DFT results

PET-OMAD-S (machine-learned potential) run on TiHfS4 (space group Cmmm) (remark: without LO-TO splitting) finished: highest phonon wavenumber at q = 0 (without LO–TO splitting) = 408 cm⁻¹
PBEsol run on MoTa3O6 (space group R3) finished: atomic volume = 11.1 Å³/atom
WC run on Ga3Al3P5As (space group Pmm2) (remark: doubtful) finished: electron band mass = 0.41 m₀
r²SCAN+D3(BJ) run on Sn3S4Se2 (space group Cm) finished: hole effective mass (harmonic mean over directions) = 0.738 m₀
LDA run on NbTiCa2O6 (space group P4/mmm) finished: mean density of states in a window of roughly ±0.2 eV centred on E_F = 0.187 states/eV per atom
PBE run on zinc blende MgTe finished: polycrystalline Poisson's ratio ν (Hill average) = 0.337, polycrystalline longitudinal sound velocity = 3.728 km s⁻¹, isotropic aggregate V_S = 1.849 km s⁻¹, Debye characteristic temperature from elastic data = 189.9 K
PBEsol run on ZnCdEuP2 (space group P3m1) finished: a-axis lattice constant = 4.158 Å, lattice constant c = 6.851 Å, theoretical density = 6.340 g/cm3, avg. NN distance r_NN = 2.603 Å, shortest Zn–neighbor distance in the first coordination shell = 2.500 Å, maximum first-shell Zn–neighbour separation r_max = 2.729 Å
PBE0@PBE run on ZrSi2O6 (space group C222) finished: calculated VBM–CBM gap = 7.49 eV
GW (G0W0 from PBEsol) run on rutile SnO2 (space group P42/mnm) finished: calculated minimum vertical band gap = 2.429 eV [lab value: band gap = 3.6 eV (300 K, optical)]
PBE run on Fe3PdIr3 (space group R3) finished: calculated VBM–CBM gap = 0.00 eV
rev-vdW-DF2 run on MnTe (space group Cmcm) finished: magnetic moment = 0.00 μB per atom
PET-OMat-S (machine-learned potential) run on GaAuScY (space group F-43m) (remark: without LO-TO splitting) finished: highest phonon wavenumber at q = 0 (without LO–TO splitting) = 167 cm⁻¹
PBEsol run on Ga3CdZn2Sc3O12 (space group Cm), -2% uniaxial strain along [010] finished: a-axis lattice constant = 5.768 Å, lattice constant b = 9.706 Å, lattice constant c = 8.847 Å, theoretical density = 5.358 g/cm3, avg. NN distance r_NN = 1.974 Å, shortest Zn–neighbor distance in the first coordination shell = 1.939 Å
r2SCAN run on CsGeI2Br (space group Pmmm), +2% biaxial strain in the (001) plane, other dimensions held (remark: without LO-TO splitting) finished: highest phonon wavenumber at q = 0 (without LO–TO splitting) = 132 cm⁻¹
PBEsol run on Zr2CN (space group R-3m), +0.5% biaxial strain in the (0001) plane finished: strain component in the direction normal to (0001) = -0.320 %
PBE run on TiSiO4 (space group I41md) finished: electron band mass = 2.00 m₀